{"formula": "Ir3Os", "sg": "Cmmm", "xc": "r2SCAN", "volume [Å³/atom]": 14.1}
{"formula": "LaRhGe3", "sg": "I4mm", "xc": "PET-OMAD-S (machine-learned potential)", "volume [Å³/atom]": 19.3}
{"formula": "ordered Ge0.75Si0.25", "sg": "P3m1", "case": "under biaxial strain of -2% in the (0001) plane", "xc": "GFN1-xTB (tight binding)", "volume [Å³/atom]": 23.1}
{"formula": "Al3CuRh2", "sg": "P-3m1", "xc": "rSCAN", "volume [Å³/atom]": 13.2}
{"formula": "NbMo4Pt2Al", "sg": "P-4m2", "xc": "PBEsol", "volume [Å³/atom]": 15.4}
{"formula": "AgBaSc2Zn", "sg": "I4mm", "xc": "r2SCAN+D3(BJ)+SOC", "volume [Å³/atom]": 26.3}
{"formula": "La3O6Y", "sg": "Cm", "xc": "PBEsol", "volume [Å³/atom]": 15.3}
{"formula": "Co2N", "sg": "Pnnm", "experiment": "volume 9.52 Å³/atom (diffraction)", "xc": "HSE06", "volume [Å³/atom]": 8.7}
{"formula": "ordered In0.25Al0.75As", "sg": "P3m1", "xc": "SevenNet-l3i5 (machine-learned potential)", "volume [Å³/atom]": 25.1}
{"formula": "Au3Ba2Ge", "sg": "Pmm2", "xc": "r2SCAN", "volume [Å³/atom]": 28.2}
{"formula": "CuGa4Pt", "sg": "P4/mmm", "xc": "SOGGA", "volume [Å³/atom]": 16.4}
{"formula": "GeNi2PdSi2", "sg": "P4mm", "xc": "WC", "volume [Å³/atom]": 13.4}
{"formula": "ordered Mg0.75Zn0.25Se0.5Te0.5", "sg": "Amm2", "xc": "PBEsol", "volume [Å³/atom]": 28.4}
{"formula": "ZnAl2O4 spinel", "sg": "Fd-3m", "case": "-1.5% uniaxial strain along [111]", "experiment": "unstrained ZnAl2O4 (Fd-3m): volume 9.46 Å³/atom (diffraction)", "xc": "PBEsol", "volume [Å³/atom]": 9.4}
{"formula": "GaGe2Sb", "sg": "I-42d", "case": "at 4.5 gigapascals", "xc": "r2SCAN", "volume [Å³/atom]": 24.3}
{"formula": "ordered Hf1.5Zr0.5N2Se", "sg": "Cm", "xc": "r2SCAN", "volume [Å³/atom]": 15.1}